Q: What does PBEsol give for hexagonal ZnTe in P63mc, hexagonal?
A: The computed energy gap is 1.00 eV.
In experiments on ZnTe (P63mc), the band gap is 2.3 eV (nanostructure, micro-photoluminescence of single nanowires at room temperature).